Simulation summary

Compound & Space group & Case & Theory & Remark & Result & experiment \\
\hline
Ni2Co3Pd & P-6m2 & - & LDA (VWN) & - & calculated band gap 0.00 eV & - \\
tetragonal CsRbI$_2$ & P4/mmm & - & PET-MAD-S 1.6+D3(BJ) (machine-learned potential) & - & elastic constant C44 7.09 GPa; Poisson's ratio (Hill average) 0.234; longitudinal speed of sound in a polycrystal 2.406 km/s; transverse speed of sound in a polycrystal 1.418 km/s; elastic Debye temperature 132.1 K & - \\
β-Ga$_2$Se$_3$ & Cc & +4.5% biaxial strain in the (010) plane & PET-OMat-S (machine-learned potential) & - & volume 28.2 Å³ per atom & unstrained Ga2Se3 (Cc): volume = 24.56 Å³/atom (diffraction) \\
orthorhombic MoNb$_2$Al$_9$ & Fmmm & - & r2SCAN+SOC & - & formation energy -0.42 eV per atom & - \\
orthorhombic CaLaRuCu & Amm2 & - & GGA-PBEsol & - & lowest optical phonon at the zone centre (negative if imaginary) 73.14 cm⁻¹ & - \\
tetragonal FeCoS$_2$ & P-4m2 & - & DFT-LDA & - & volume 14.8 Å³ per atom & - \\
hexagonal RbIn$_2$TlSe$_4$ & P-6m2 & - & r²SCAN & - & electron effective mass 0.31 electron masses & - \\
trigonal MgPd$_3$Cu$_2$ & P-3m1 & - & PET-OMat-S (machine-learned potential) & - & bulk modulus 131 GPa & - \\
orthorhombic SrAg$_2$GaSn & Imm2 & - & PET-MAD-S 1.6 (machine-learned potential) & - & shear modulus (Hill average) 25.28 GPa; Young's modulus (Hill average) 65.86 GPa; Poisson's ratio (Hill average) 0.303; longitudinal speed of sound in a polycrystal 3.580 km/s; transverse speed of sound in a polycrystal 1.904 km/s; elastic Debye temperature 221.4 K & - \\
tetragonal MnCo$_2$CuN & P4/mmm & - & GGA-PBEsol & - & volume 10.1 Å³ per atom & - \\
tetragonal Mg$_2$La$_2$Pd & I4/mmm & +1.5% biaxial strain in the (001) plane & GGA-PBEsol & - & lowest optical phonon at the zone centre (negative if imaginary) 48.13 cm⁻¹ & - \\
TiLi & P4/nmm & - & GGA-PBEsol & - & volume 18.1 Å³ per atom & - \\
tetragonal Rb$_5$NaSOTe & P4mm & - & SevenNet-l3i5 (machine-learned potential) & - & volume 43.5 Å³ per atom & - \\
tetragonal W$_2$RuNi & I4/mmm & - & SevenNet-l3i5 (machine-learned potential) & - & volume 14.4 Å³ per atom & - \\
Cs3AgTe & P63/m & -1.5% uniaxial strain along [0001] & r2SCAN-L & doubtful & density of states within about 0.2 eV of the Fermi level 0.388 states/eV per atom & - \\
orthorhombic InNbO$_4$ & Cmmm & - & HSE & - & volume 12.3 Å³ per atom & InNbO4 (P2/c): volume = 11.96 Å³/atom (diffraction) \\
rhombohedral SnPbHf$_2$O$_6$ & R3m & - & HSE & - & calculated band gap 3.53 eV & - \\
tetragonal MgYNO & P4/mmm & - & GGA-PBEsol & doubtful & mean electronic relative permittivity 6.827; long-wavelength refractive index (mean over directions) 2.613 & - \\
CsCaN3O6 & R3 & - & r²SCAN & without LO-TO splitting & highest zone-center phonon 1381 cm⁻¹ & - \\
Nb$_2$GeC MAX phase & - & - & HSE & - & density of states within about 0.2 eV of the Fermi level 0.284 states/eV per atom & - \\
MgZnSeTe & R3m & -1.6% biaxial strain in the (0001) plane & GGA-PBEsol & - & energy relative to the unstrained cell 4.696 meV/atom; mean in-plane stress, positive in tension -1.581 GPa & - \\
rhombohedral InAlSe$_3$ & R3c & - & r²SCAN & without LO-TO splitting & highest zone-center phonon 284 cm⁻¹ & - \\
In4PAs2Sb & I-42m & - & GGA-PBEsol & - & bulk modulus 54 GPa & - \\
Be2SSe & P-4m2 & +2% biaxial strain in the (100) plane, other dimensions held & GGA-PBEsol & - & calculated band gap 2.29 eV & - \\
SO2 & P21 & at 6 GPa & DFT-LDA & - & calculated smallest direct gap 1.440 eV & - \\
tetragonal CaNiRuSi$_2$ & I-4m2 & on the lattice of CaPdRuSi2 & GGA-PBEsol & - & density of states within about 0.2 eV of the Fermi level 0.471 states/eV per atom & - \\
orthorhombic HfTa$_2$C$_2$ & Immm & - & r²SCAN & - & volume 13.7 Å³ per atom & - \\
chalcopyrite MgSnAs$_2$ & - & - & PET-OMAD-S (machine-learned potential) & - & volume 27.6 Å³ per atom & - \\
Sr2BiO2 & I4/mmm & - & r²SCAN & - & volume 23.6 Å³ per atom & - \\
tetragonal ZrNbSe$_4$ & I-4m2 & -0.5% uniaxial strain along [001] & r²SCAN & - & calculated band gap 0.00 eV & - \\
MgBiS2I & C2/m & - & GGA-PBEsol & - & volume 24.9 Å³ per atom & - \\
trigonal ZrSnSe$_2$Te$_2$ & P3m1 & - & PET-OMat-S (machine-learned potential) & doubtful: it includes the strain energy of another functional's geometry & formation energy -0.65 eV per atom & - \\